Computed values

We ran DFT (LDA) on cubic ScCo<sub>2</sub> in Fd-3m (remark: doubtful) and found that its cell volume per atom is 12 Å³/atom. Measurements on it find a volume of 13.63 Å³/atom (diffraction).

When triclinic Al<sub>2</sub>SbAsS<sub>6</sub>Se<sub>2</sub> in P1 is calculated with DFT-HSE06, the average electron effective mass is 0.82 m₀.